Computed values

1. ordered Ge₀.₅Si₀.₅O₂ in No. 216: DFT (PBEsol) calculated minimum vertical band gap 4.264 eV
2. wurtzite ZnS in No. 186: rev-vdW-DF2 calculated minimum vertical band gap 2.121 eV; vs expt.: band gap = 3.91 eV (2H, 2 K, gap at Gamma)
3. ordered GaTe₀.₅S₀.₅ in No. 187, +1.5% biaxial strain in the (0001) plane: r²SCAN+rVV10 calculated minimum vertical band gap 0.266 eV
4. h-BN in P63/mmc, -2% biaxial strain in the (0001) plane: HSE06@PBE calculated minimum vertical band gap 5.011 eV; vs expt.: BN (hexagonal (h-BN), P63/mmc): smallest direct gap = 6.4 eV (film, 300 K, photocurrent spectroscopy)
5. ordered Sn₀.₅Ge₂.₅N₄ in No. 216: HSE06@PBE calculated minimum vertical band gap 2.580 eV
6. Li₂TaSbO₆ in No. 146: GW (G0W0 from PBE) calculated minimum vertical band gap 5.091 eV
7. MgGeSn₂N₄ in No. 5: DFT (PBE) calculated minimum vertical band gap 0.896 eV
8. AgNbS₃ in No. 161: DFT (PBEsol) calculated minimum vertical band gap 0.456 eV